compound & symmetry & system & expt. & functional & remark & result \\
\hline
tetragonal In$_{2}$AlSb$_{3}$ & I$\bar{4}$m2 & - & - & GW (G0W0 from PBEsol) & - & computed minimum direct energy gap 0.766 eV \\
rhombohedral Ca$_{2}$PCl & R$\bar{3}$m & - & - & PBEsol & - & ε(0) 14 \\
hexagonal Na$_{2}$LiSb & P6$_{3}$mc & - & - & PET-OMAD-S (machine-learned potential) & - & transverse elastic wave velocity in the polycrystal 1.446 km/s; θ$_{D}$ from the mean sound velocity 164.2 K \\
tetragonal IrO$_{2}$ (iridium(IV) oxide) & P4$_{2}$/mnm & - & formation enthalpy -242 kJ/mol & SevenNet-0 (machine-learned potential) & - & ΔE$_{f}$ -0.8 eV/atom \\
rhombohedral NaNCO & R3m & - & - & HSE06@PBE & - & computed band gap E$_{g}$ 5.9 eV \\
InAl2PAs2 & I-4m2 & +0.75% biaxial strain in the (001) plane & - & PBEsol & - & lowest Γ-point phonon frequency excluding acoustic modes (imaginary reported as negative) 62.44 cm-1; lattice thermal conductivity at room temperature, averaged over x, y and z 17.23 W m⁻¹ K⁻¹; κ$_{ph}$(300 K) perpendicular to the c axis 20.48 W m⁻¹ K⁻¹; κ$_{l}$,avg (300 K, no isotope scattering) 17.25 W m⁻¹ K⁻¹ \\
body-centered cubic elemental rubidium & - & biaxial ε$_{∥}$ = +1.6%, (111) plane & - & PBE & - & ρλ perpendicular to the c-axis 25.17 10⁻¹⁶ Ω m²; c-axis resistivity–mean free path product 25.29 10⁻¹⁶ Ω m² \\
alpha-beryllium monoxide & - & - & band gap 10.6 eV & GW (G0W0 from PBEsol) & - & computed minimum direct energy gap 10.47 eV \\
tetragonal Ga$_{3}$P$_{2}$Sb & I$\bar{4}$m2 & - & Ga3P2Sb (alloy, F-43m): band gap 1.65 eV (film) & WC & - & computed minimum direct energy gap 0.409 eV \\
perovskite caesium calcium chloride & - & - & - & r²SCAN+rVV10 & - & computed minimum direct energy gap 6.361 eV \\
rock-salt silver monochloride & Fm$\bar{3}$m & under 4 GPa & AgCl (Fm-3m) at ambient pressure: volume 21.33 Å³/atom (diffraction) & PBEsol & - & volume per atom 19 A^3/atom \\
trigonal Y$_{3}$Ag$_{2}$Ir & P$\bar{3}$m1 & - & - & PET-OMAD-S (machine-learned potential) & - & bulk modulus B 92 GPa \\
CaNiH3 & Pm-3m & - & - & PBE & - & D(E) averaged from about 0.2 eV below to about 0.2 eV above E$_{F}$ 0.173 states/eV per atom \\
zinc-blende CdTe & F-43m & - & volume 34.01 Å³/atom (diffraction) & PBEsol & - & volume per atom 34 A^3/atom \\
VTa2C3 & P-3m1 & - & - & PET-OMat-S (machine-learned potential) & without LO-TO splitting & highest phonon wavenumber at q = 0 (without LO–TO splitting) 630 cm-1 \\
wurtzite cuprous iodide & P6$_{3}$mc & - & CuI (marshite, F-43m): formation enthalpy -67.8 kJ/mol (298 K) & revTPSS & doubtful: it includes the strain energy of another functional's geometry & ΔE$_{f}$ -0.1 eV/atom \\